Simulation summary

Within r²SCAN+D4, BiInS₃ [R3m] is found to have a formation enthalpy of -0.6 eV/atom.
Within PET-OMat-S (machine-learned potential), Ti₄TaSi₅ [P4/mmm] (remark: without LO-TO splitting) is found to have a top zone-centre optical mode of 351 cm^-1.
Within HSE06+D3, V₂Se₃SH₂ [Cm] is found to have an atomic volume of 14 Å3/atom.
Within RS-DDH, Ge₂H₄O₂SSe [Pc] (at 1 GPa) is found to have a computed lowest direct band-gap energy E_dir of 4.442 eV.
Within DFT-HSE06, FeNi₅As [P4/mmm] (at 2.5 GPa) is found to have a magnetic moment per atom of 0.7 μ_B/atom.
Ta₂NbWSe₈ [Pmm2] was studied in DFT-HSE06, where its N(E) within ~0.4 eV of EF equals 0.375 states/eV per atom.
In₂Al₅As₄Sb₃ [R3m] (uniaxial [0001] strain of +1.5%, laterally clamped) was studied in DFT-HSE06, where its computed band gap equals 0.2 eV.
Within DFT-PBEsol, Zn2Hg2SSe3 [P3m1] (+0.8% biaxial strain in the (0001) plane) is found to have an atomic volume of 25 Å3/atom.
Within SevenNet-0 (machine-learned potential), CdAuF₅ [P-1] is found to have a formation enthalpy of -1.5 eV/atom.
Within DFT-PBEsol, CaCd [Pnma] is found to have a formation enthalpy of -0.3 eV/atom.
Within DFT (LDA), Y3NiLiCuAl3 [P-62c] (+2.4% biaxial strain in the (0001) plane) is found to have a N(E) within ~0.4 eV of EF of 0.818 states/eV per atom.
PdAg2O [Cmcm] was studied in MACE-MPA-0 (machine-learned potential), where its B0 equals 79 GPa.
Within rev-vdW-DF2, MnGeSe4 [P2/m] (spins ferromagnetic) is found to have a N(E) within ~0.4 eV of EF of 0.457 states/eV per atom, a spin polarization near the Fermi level of -10.23 % and a highest spin magnetic moment among all atomic sites of 2.688 μ_B.
In₂Ga₃NSb₄ [R3m] was studied in DFT-PBEsol, where its atomic volume equals 27 Å3/atom.
Within DFT-r2SCAN, FeSnPb [Ima2] (collinear AFM, moments changing sign from one (110) plane to the next) is found to have a ρ of 9.958 g/cm^3 and a mean NN distance of 2.824 Å.
Measurements on unstrained NiCl2 (R-3m) find a bulk modulus of 25.3 GPa. NiCl2 [P21/c] (on the lattice of PdCl2) was studied in optPBE-vdW, where its B0 equals 13 GPa.
Within DFT-r2SCAN, V₄Ni₃ [P6/mmm] is found to have a B0 of 225 GPa.
Within DFT-PBEsol, K₄Au₂PBi [Amm2] (uniaxial [100] strain of +2%, laterally clamped) (remark: doubtful) is found to have a hole conductivity effective mass (directional harmonic mean) of 1.083 m0.
Within r²SCAN+D3(BJ), GaAlS3 [Cmc21] (-1.5% biaxial strain in the (010) plane) is found to have a computed lowest direct band-gap energy E_dir of 3.184 eV.
A15 Mo3Al [Pm-3n] (+0.75% biaxial strain in the (111) plane) was studied in CHGNet 0.3.0 (machine-learned potential), where its energy relative to the unstrained structure equals 0.875 meV atom⁻¹ and its mean in-plane stress σ∥ (positive = tensile) equals 1.184 GPa.
Pd5Au [P4/mmm] was studied in DFT-PBEsol, where its computed band gap equals 0.0 eV.
In experiments on KAlO2 (Pbca), the volume is 14.35 Å³/atom (300 K, diffraction). Within DFT-r2SCAN, KAlO2 [Pbca] is found to have an atomic volume of 14 Å3/atom.
Within BEEF-vdW, Co₄PdNi [Cm] (remark: doubtful: it includes the strain energy of another functional's geometry) is found to have a formation enthalpy of 0.1 eV/atom.
Mn₂IrRh₂PtAl₂ [P-4m2] (ordered P-4m2 structure with 67% unlike-atom pairs) was studied in DFT-PBEsol, where its atomic volume equals 14 Å3/atom.